DFT results

compound	symmetry	system	method	remark	result	measured
AcPtAl	Pnma	-	r2SCAN	-	incompressibility 62 GPa	-
KSr2Si4O10F	P-1	-	an estimate of Ce³⁺'s light (PBEsol ΔSCF and a learned potential's force constants, scaled to measurement)	-	est. Ce(III) 5d-to-4f transition energy in emission 3.37 eV	-
CoAlSi	P2₁/m	-	r2SCAN	-	formation energy -0.36 eV atom⁻¹	-
W3Mn3B4	Amm2	(131) surface	r2SCAN	-	specific surface energy 3.17 J m-2	-
CaNbO₄	P1̄	-	r2SCAN	-	density 3.86 g cm⁻³; E_compound − E_competing phases 67 meV/atom; cohesive energy (E_coh) 6.18 eV atom⁻¹	-
Cd2SiO4	Fddd	neutral Cd vacancy, Cd-rich	r2SCAN	-	energy of formation 5.94 eV	-
Pt₅Cu₃	R3̄m	C interstitial (Cᵢ)	r2SCAN	-	ΔV on adding one C atom 10.5 Å³	-
Sc₅Tl₄	P6₃/mcm	-	r2SCAN+rVV10	-	cell volume per atom 23.0 Å³/atom	-
LaNiSi2	Cmcm	(110) surface, no spin	r2SCAN	-	work function 2.74 eV	-
Sm₃ThAs₄	Cmmm	-	r2SCAN+rVV10	-	density 7.79 g cm⁻³; E_compound − E_competing phases 0 meV/atom; density of states at the Fermi level 0.23 per eV per atom	-
La₅AgTe₄(201) surface	C2/m	-	r2SCAN	-	specific surface energy 0.63 J m-2	-
In4Sb2S9	P21/m	-	HSE06+D3	-	cell volume per atom 22.4 Å³/atom	-
Pt₂BiSb	P6̄m2	-	r2SCAN	-	net magnetization 0.00 Bohr magnetons per atom	-
NaGaO2	Pna21	(100) surface	r2SCAN	-	specific surface energy 1.10 J m-2	-
TaS5	P21/m	-	r2SCAN	-	formation energy -0.53 eV atom⁻¹	-
BaTi₄O₉	Pmmn	B interstitial (Bᵢ)	r2SCAN, against HSE06's band edges	-	deepest defect energy level (above the VBM or below the CBM, whichever is closer) 0.46 eV	-
In₄As₃P(100) surface	Pmm2	-	r2SCAN+rVV10	-	specific surface energy 0.73 J m-2	-
pre-perovskite PbTiO₃(110) surface	I4/m	-	the study of adsorption in HSE06 (starting from r2SCAN's structures)	-	energy of adsorption of OH from the Heyd–Scuseria–Ernzerhof (HSE06) functional 1.97 eV	-
LiPd₂Sn(110) surface	Fm3̄m	-	RPBE	-	O adsorption energy (RPBE) 1.01 eV; adsorption energy of CO calculated with the RPBE functional -0.94 eV; difference in adsorption energy (O minus CO) calculated with the RPBE functional 1.956 eV	-
ZrNb₂C₃	P3̄m1	-	r2SCAN	-	r2SCAN resistivity of a square wire of width 8 nm at 300 K 42.2 μΩ-cm	-
MgIn2Te4	I-4	-	DD-r2SCANH with spin-orbit coupling	-	DD-r²SCANH direct–fundamental gap difference Eg,dir − Eg 0.00 eV	-
defect chalcopyrite HgGa2S4	I-4	(100) surface	r2SCAN	-	ionization potential 6.59 eV	-
ScTiSb	P4/nmm	-	r2SCAN+rVV10	-	maximum atomic magnetic moment μ_max 0.65 μB; saturation magnetisation μ_0M_s 0.00 T; magnitude of the spin polarization at the Fermi level 0.00 %; energy of the lowest non-ferromagnetic order relative to the ferromagnetic state -18 meV per magnetic atom	-
Ce₂Ni₂Zn(001) surface	Immm	-	r2SCAN	-	specific surface energy 1.12 J m-2	-
GdClF₂	Cmcm	-	r2SCAN	-	formation energy -3.81 eV atom⁻¹	-
Tl₂S	R3̄m	spin polarisation off	r2SCAN+rVV10	-	formation energy -0.41 eV atom⁻¹	Tl2S (R-3): formation enthalpy = -97.1 kJ/mol (298 K)
Mg₂SnSiN₄	I4̄2m	-	r2SCAN	-	formation energy -0.86 eV atom⁻¹	-
B3 AlP(110) surface	-	-	r2SCAN	on (110), next to Al and P	r2SCAN energy of H₂ fragments coadsorbed on neighboring sites -0.45 eV	-
Ag₃PSe₄	Pmn2₁	-	r2SCANh	-	computed smallest direct band-gap energy Eg,dir 1.54 eV; computed SOC-corrected band gap 1.45 eV; density 5.69 g cm⁻³; E_compound − E_competing phases -8 meV/atom	-
Fe₅Co	P3̄m1	-	r2SCAN	-	formation energy -0.08 eV atom⁻¹	-
Co5Ga	C2/m	interstitial H	r2SCAN	-	binding energy Eb of one inserted H atom -0.29 eV; ΔV on adding one H atom 2.2 Å³; net cell magnetic moment change ΔM for one added H atom -0.35 μB; total moment difference M_tot(host) − M_tot(host + one H atom) 0.35 μB	-
ZrZn2Ga	P4/mmm	-	r2SCAN	-	density 7.38 g cm⁻³; E_compound − E_competing phases -11 meV/atom; cohesive energy (E_coh) 3.33 eV atom⁻¹; density of states at the Fermi level 0.29 per eV per atom	-